Computed values

According to MACE-MPA-0 (machine-learned potential), FeCoScGe2 (#119) ((001) biaxial strain, ε = -2.25%) has a mean atomic volume of 15 Å^3/atom.

At the HSE06 level, IrKS2 (#160) (uniaxial [0001] strain of +3%) shows a calculated E_g of 2.3 eV.

According to WC, BSiGeP (#9) has an E_mix (ref. BSi2P and BGe2P, both I-42d) of 0.265 meV per atom.

At the r²SCAN level, GaInP2 (#65) (at 3 GPa) shows a static dielectric constant ε_0 of 11.

At the HSE06 level, MnPd2In (Fm-3m) (at 10 GPa) shows a mean atomic volume of 15 Å^3/atom.

According to optB88-vdW, Zn3CdSe4 (#160) ((11-20) biaxial strain, ε = -2.4%) has a calculated direct gap E_g,dir of 0.723 eV. In the lab, Zn3CdSe4 (alloy, F-43m) shows a band gap of 2.46 eV (film, 15 K, photoluminescence).

According to WC, B2 nickel monoaluminide (#221) (sheared by +4.5% between the [001] and [110] axes) has a DOS near E_F (about ±0.2 eV) of 0.413 states/eV per atom and an average electron speed at the Fermi level of 7.051 10⁵ m/s.

According to HSE06, AlPd2Ba (#59) (remark: doubtful: it includes the strain energy of another functional's geometry) has an E_f of -0.9 eV per atom.

At the PET-OMAD-S+D3(BJ) (machine-learned potential) level, CdZnMg2Se4 (#8) shows a mean atomic volume of 25 Å^3/atom.

According to r²SCAN, NiLa2Ge3 (#25) has a total EPC strength λ of 0.407 and an electron mean free path (EMFP) at room temperature of 4.460 nm.

At the r²SCAN level, Ga2AlSb3 (I-4m2) shows a mean atomic volume of 29 Å^3/atom.

At the optB88-vdW level, AlAg2BS4 (#82) ((001) biaxial strain, ε = +0.75%) shows a mean atomic volume of 19 Å^3/atom.

At the DD-PBE0 level, Ba4SeS5 (#8) shows a calculated direct gap E_g,dir of 3.142 eV.

At the HSE06+BSE level, BaSeO3 (barium selenite) (#11) shows an exciton binding energy (lowest direct state) of 1.015 eV, a lowest dipole-allowed exciton energy of 4.284 eV and a n at 589 nm including e–h interaction of 1.950.

According to r²SCAN, In4BPSb4 (#160) has a mean atomic volume of 30 Å^3/atom.

According to PBEsol, Al2InMgSr (#44) has a frequency of the lowest Γ-point optical mode (negative values denote imaginary frequencies) of 92.72 cm^-1, a total EPC strength λ of 0.267 and an electron mean free path (EMFP) at room temperature of 14.02 nm.

According to r2SCAN+SOC, Cu3Ba2 (#166) has a mean atomic volume of 29 Å^3/atom.

According to PBEsol, AlPS4 (aluminium thiophosphate) (#82) ((001) biaxial strain, ε = +1%) has a total energy per atom referenced to zero strain of 0.094 meV per atom and an average in-plane stress (σ_xx + σ_yy)/2 (tensile > 0) of 0.206 GPa.

According to PET-MAD-S 1.6 (machine-learned potential), GaY (#63) has an E_f of -0.8 eV per atom. When it is measured, the formation enthalpy is -140 kJ/mol (powder, high-temperature direct synthesis calorimetry).

At the rigid-ion Morse (force field) level, cubic perovskite barium metasilicate (#221) shows an incompressibility of 199 GPa.

According to mBJ, Mg2PN3 (#36) ((100) biaxial strain, ε = -1%) has a calculated direct gap E_g,dir of 6.082 eV.

According to PBEsol, Ga2CuAsTe2 (#119) has a mean atomic volume of 25 Å^3/atom.

At the r²SCAN level, Lu2S2Te (#71) (remark: without LO-TO splitting) shows a maximum zone-center phonon frequency (no LO-TO splitting) of 323 cm^-1.

According to HISS, Al2Ti (#180) (remark: without LO-TO splitting) has a maximum zone-center phonon frequency (no LO-TO splitting) of 378 cm^-1.